Compound  Symmetry  Functional  Remark  Result  lab value
calcium indium tantalum oxide (Ca$_{2}$InTaO$_{6}$)  P2$_{1}$/c  DFT-HSE06  -  lattice thermal conductivity along the a axis at 300 K from the Boltzmann transport equation with HSE06 4.72 W/(m·K); phononic thermal conductivity κ$_{ph}$ parallel to the crystallographic b axis at 300 K from the BTE at the HSE06 level 4.37 W/(m·K); phonon thermal conductivity along c at 300 K from Boltzmann transport calculations with the HSE06 hybrid functional 4.98 W/(m·K); phonon mean free path at 50% cumulative lattice thermal conductivity at 300 K (BTE, HSE06) 32.6 nm; orientation-averaged phonon thermal conductivity at 300 K excluding phonon-isotope scattering (BTE with the HSE06 hybrid functional) 4.71 W/(m·K); τ$_{4ph}$⁻¹/τ$_{tot}$⁻¹ for heat-carrying phonons at T = 300 K (HSE06, Boltzmann equation) 10.6 %  -
AlVO3  R-3  DFT-HSE06  without scattering by spins  lattice thermal conductivity along the a axis at 300 K from the Boltzmann transport equation with HSE06 21.02 W/(m·K); phononic thermal conductivity κ$_{ph}$ parallel to the crystallographic b axis at 300 K from the BTE at the HSE06 level 21.02 W/(m·K); phonon thermal conductivity along c at 300 K from Boltzmann transport calculations with the HSE06 hybrid functional 22.76 W/(m·K); orientation-averaged phonon thermal conductivity at 300 K excluding phonon-isotope scattering (BTE with the HSE06 hybrid functional) 21.62 W/(m·K); highest principal lattice thermal conductivity at 300 K from the Peierls–Boltzmann equation with the HSE06 hybrid functional 22.76 W/(m·K)  -
murdochite-type Mg$_{6}$MnO$_{8}$  -  DFT-HSE06  without scattering by spins  lattice thermal conductivity along the a axis at 300 K from the Boltzmann transport equation with HSE06 15.51 W/(m·K); phononic thermal conductivity κ$_{ph}$ parallel to the crystallographic b axis at 300 K from the BTE at the HSE06 level 15.51 W/(m·K); phonon thermal conductivity along c at 300 K from Boltzmann transport calculations with the HSE06 hybrid functional 15.51 W/(m·K); orientation-averaged phonon thermal conductivity at 300 K excluding phonon-isotope scattering (BTE with the HSE06 hybrid functional) 15.91 W/(m·K); highest principal lattice thermal conductivity at 300 K from the Peierls–Boltzmann equation with the HSE06 hybrid functional 15.51 W/(m·K)  -
scandium indium sulfide (ScInS$_{3}$)  Cmc2$_{1}$  HSE06+D3  -  lattice thermal conductivity along the a axis at 300 K from the Boltzmann transport equation with HSE06 8.68 W/(m·K); phononic thermal conductivity κ$_{ph}$ parallel to the crystallographic b axis at 300 K from the BTE at the HSE06 level 1.70 W/(m·K); phonon thermal conductivity along c at 300 K from Boltzmann transport calculations with the HSE06 hybrid functional 6.25 W/(m·K); τ$_{4ph}$⁻¹/τ$_{tot}$⁻¹ for heat-carrying phonons at T = 300 K (HSE06, Boltzmann equation) 11.1 %; highest principal lattice thermal conductivity at 300 K from the Peierls–Boltzmann equation with the HSE06 hybrid functional 8.68 W/(m·K); phonon mean free path at 50% cumulative lattice thermal conductivity at 300 K (BTE, HSE06) 62.8 nm  -
Zn$_{2}$Sn$_{2}$AsP$_{3}$  C2  DFT-HSE06  -  lattice thermal conductivity along the a axis at 300 K from the Boltzmann transport equation with HSE06 26.75 W/(m·K); phononic thermal conductivity κ$_{ph}$ parallel to the crystallographic b axis at 300 K from the BTE at the HSE06 level 23.41 W/(m·K); phonon thermal conductivity along c at 300 K from Boltzmann transport calculations with the HSE06 hybrid functional 26.26 W/(m·K); phonon mean free path at 50% cumulative lattice thermal conductivity at 300 K (BTE, HSE06) 538.5 nm; orientation-averaged phonon thermal conductivity at 300 K excluding phonon-isotope scattering (BTE with the HSE06 hybrid functional) 27.11 W/(m·K); τ$_{4ph}$⁻¹/τ$_{tot}$⁻¹ for heat-carrying phonons at T = 300 K (HSE06, Boltzmann equation) 10.0 %  ZnSnP1.5As0.5 (alloy, I-42d): thermal conductivity = 2.2 W/(m K) (300 K, flash thermal diffusivity)
kesterite silver zinc tin sulfide  -  DFT-HSE06  -  lattice thermal conductivity along the a axis at 300 K from the Boltzmann transport equation with HSE06 1.46 W/(m·K); phononic thermal conductivity κ$_{ph}$ parallel to the crystallographic b axis at 300 K from the BTE at the HSE06 level 1.46 W/(m·K); phonon thermal conductivity along c at 300 K from Boltzmann transport calculations with the HSE06 hybrid functional 1.37 W/(m·K); phonon mean free path at 50% cumulative lattice thermal conductivity at 300 K (BTE, HSE06) 49.5 nm; orientation-averaged phonon thermal conductivity at 300 K excluding phonon-isotope scattering (BTE with the HSE06 hybrid functional) 1.43 W/(m·K); τ$_{4ph}$⁻¹/τ$_{tot}$⁻¹ for heat-carrying phonons at T = 300 K (HSE06, Boltzmann equation) 30.3 %  -
AgMg2AlS4  I-42m  DFT-HSE06  -  lattice thermal conductivity along the a axis at 300 K from the Boltzmann transport equation with HSE06 3.87 W/(m·K); phononic thermal conductivity κ$_{ph}$ parallel to the crystallographic b axis at 300 K from the BTE at the HSE06 level 3.87 W/(m·K); phonon thermal conductivity along c at 300 K from Boltzmann transport calculations with the HSE06 hybrid functional 4.16 W/(m·K); phonon mean free path at 50% cumulative lattice thermal conductivity at 300 K (BTE, HSE06) 59.9 nm; orientation-averaged phonon thermal conductivity at 300 K excluding phonon-isotope scattering (BTE with the HSE06 hybrid functional) 4.01 W/(m·K); τ$_{4ph}$⁻¹/τ$_{tot}$⁻¹ for heat-carrying phonons at T = 300 K (HSE06, Boltzmann equation) 21.2 %  -
Cu2HgGeTe2Se2  C2  DFT-HSE06  k-mesh untested  lattice thermal conductivity along the a axis at 300 K from the Boltzmann transport equation with HSE06 1.76 W/(m·K); phononic thermal conductivity κ$_{ph}$ parallel to the crystallographic b axis at 300 K from the BTE at the HSE06 level 1.99 W/(m·K); phonon thermal conductivity along c at 300 K from Boltzmann transport calculations with the HSE06 hybrid functional 1.91 W/(m·K); orientation-averaged phonon thermal conductivity at 300 K excluding phonon-isotope scattering (BTE with the HSE06 hybrid functional) 1.85 W/(m·K); highest principal lattice thermal conductivity at 300 K from the Peierls–Boltzmann equation with the HSE06 hybrid functional 1.99 W/(m·K)  -
AgNi$_{2}$TeO$_{6}$  P1  DFT-HSE06  without scattering by spins, k-mesh untested  lattice thermal conductivity along the a axis at 300 K from the Boltzmann transport equation with HSE06 6.86 W/(m·K); phononic thermal conductivity κ$_{ph}$ parallel to the crystallographic b axis at 300 K from the BTE at the HSE06 level 5.71 W/(m·K); phonon thermal conductivity along c at 300 K from Boltzmann transport calculations with the HSE06 hybrid functional 5.88 W/(m·K); orientation-averaged phonon thermal conductivity at 300 K excluding phonon-isotope scattering (BTE with the HSE06 hybrid functional) 5.71 W/(m·K); highest principal lattice thermal conductivity at 300 K from the Peierls–Boltzmann equation with the HSE06 hybrid functional 6.96 W/(m·K)  -
ThSn2O6  C2/m  DFT-HSE06  -  lattice thermal conductivity along the a axis at 300 K from the Boltzmann transport equation with HSE06 7.48 W/(m·K); phononic thermal conductivity κ$_{ph}$ parallel to the crystallographic b axis at 300 K from the BTE at the HSE06 level 11.27 W/(m·K); phonon thermal conductivity along c at 300 K from Boltzmann transport calculations with the HSE06 hybrid functional 8.20 W/(m·K); phonon mean free path at 50% cumulative lattice thermal conductivity at 300 K (BTE, HSE06) 76.4 nm; orientation-averaged phonon thermal conductivity at 300 K excluding phonon-isotope scattering (BTE with the HSE06 hybrid functional) 9.19 W/(m·K); τ$_{4ph}$⁻¹/τ$_{tot}$⁻¹ for heat-carrying phonons at T = 300 K (HSE06, Boltzmann equation) 8.7 %  -
Ga2GeSe  I-42d  DFT-HSE06  -  lattice thermal conductivity along the a axis at 300 K from the Boltzmann transport equation with HSE06 9.14 W/(m·K); phononic thermal conductivity κ$_{ph}$ parallel to the crystallographic b axis at 300 K from the BTE at the HSE06 level 9.14 W/(m·K); phonon thermal conductivity along c at 300 K from Boltzmann transport calculations with the HSE06 hybrid functional 8.94 W/(m·K); phonon mean free path at 50% cumulative lattice thermal conductivity at 300 K (BTE, HSE06) 85.7 nm; orientation-averaged phonon thermal conductivity at 300 K excluding phonon-isotope scattering (BTE with the HSE06 hybrid functional) 9.27 W/(m·K); τ$_{4ph}$⁻¹/τ$_{tot}$⁻¹ for heat-carrying phonons at T = 300 K (HSE06, Boltzmann equation) 9.5 %  -
MgSn2O5  Cmcm  DFT-HSE06  -  lattice thermal conductivity along the a axis at 300 K from the Boltzmann transport equation with HSE06 11.02 W/(m·K); phononic thermal conductivity κ$_{ph}$ parallel to the crystallographic b axis at 300 K from the BTE at the HSE06 level 9.75 W/(m·K); phonon thermal conductivity along c at 300 K from Boltzmann transport calculations with the HSE06 hybrid functional 12.27 W/(m·K); phonon mean free path at 50% cumulative lattice thermal conductivity at 300 K (BTE, HSE06) 103.4 nm; orientation-averaged phonon thermal conductivity at 300 K excluding phonon-isotope scattering (BTE with the HSE06 hybrid functional) 11.13 W/(m·K); τ$_{4ph}$⁻¹/τ$_{tot}$⁻¹ for heat-carrying phonons at T = 300 K (HSE06, Boltzmann equation) 9.0 %  -
yttrium molybdenum oxide (YMoO$_{3}$)  Pnma  DFT-HSE06  without scattering by spins  lattice thermal conductivity along the a axis at 300 K from the Boltzmann transport equation with HSE06 3.11 W/(m·K); phononic thermal conductivity κ$_{ph}$ parallel to the crystallographic b axis at 300 K from the BTE at the HSE06 level 2.20 W/(m·K); phonon thermal conductivity along c at 300 K from Boltzmann transport calculations with the HSE06 hybrid functional 2.08 W/(m·K); orientation-averaged phonon thermal conductivity at 300 K excluding phonon-isotope scattering (BTE with the HSE06 hybrid functional) 2.48 W/(m·K); highest principal lattice thermal conductivity at 300 K from the Peierls–Boltzmann equation with the HSE06 hybrid functional 3.11 W/(m·K)  -
rhombohedral lanthanum aluminate  -  DFT-HSE06  -  lattice thermal conductivity along the a axis at 300 K from the Boltzmann transport equation with HSE06 8.38 W/(m·K); phononic thermal conductivity κ$_{ph}$ parallel to the crystallographic b axis at 300 K from the BTE at the HSE06 level 8.38 W/(m·K); phonon thermal conductivity along c at 300 K from Boltzmann transport calculations with the HSE06 hybrid functional 10.80 W/(m·K); phonon mean free path at 50% cumulative lattice thermal conductivity at 300 K (BTE, HSE06) 3.9 nm; orientation-averaged phonon thermal conductivity at 300 K excluding phonon-isotope scattering (BTE with the HSE06 hybrid functional) 9.19 W/(m·K); τ$_{4ph}$⁻¹/τ$_{tot}$⁻¹ for heat-carrying phonons at T = 300 K (HSE06, Boltzmann equation) 9.9 %  thermal conductivity = 9 W/(m K) (295 K), thermal conductivity = 0.32 W/(cm K) (single crystal, substrate at superconducting YBCO bolometer operating temperature)
stannite copper cadmium tin sulfide  -  DFT-HSE06  -  lattice thermal conductivity along the a axis at 300 K from the Boltzmann transport equation with HSE06 6.75 W/(m·K); phononic thermal conductivity κ$_{ph}$ parallel to the crystallographic b axis at 300 K from the BTE at the HSE06 level 6.75 W/(m·K); phonon thermal conductivity along c at 300 K from Boltzmann transport calculations with the HSE06 hybrid functional 5.80 W/(m·K); phonon mean free path at 50% cumulative lattice thermal conductivity at 300 K (BTE, HSE06) 172.0 nm; orientation-averaged phonon thermal conductivity at 300 K excluding phonon-isotope scattering (BTE with the HSE06 hybrid functional) 6.50 W/(m·K); τ$_{4ph}$⁻¹/τ$_{tot}$⁻¹ for heat-carrying phonons at T = 300 K (HSE06, Boltzmann equation) 21.0 %  -
Ca2GaSnN  P21/m  DFT-HSE06  without scattering by electrons; metallic, and in good metals electrons carry most of the heat; the lattice part leaves out scattering by electrons, so may be too high  lattice thermal conductivity along the a axis at 300 K from the Boltzmann transport equation with HSE06 2.31 W/(m·K); phononic thermal conductivity κ$_{ph}$ parallel to the crystallographic b axis at 300 K from the BTE at the HSE06 level 1.82 W/(m·K); phonon thermal conductivity along c at 300 K from Boltzmann transport calculations with the HSE06 hybrid functional 1.12 W/(m·K); orientation-averaged phonon thermal conductivity at 300 K excluding phonon-isotope scattering (BTE with the HSE06 hybrid functional) 1.79 W/(m·K); highest principal lattice thermal conductivity at 300 K from the Peierls–Boltzmann equation with the HSE06 hybrid functional 2.42 W/(m·K)  -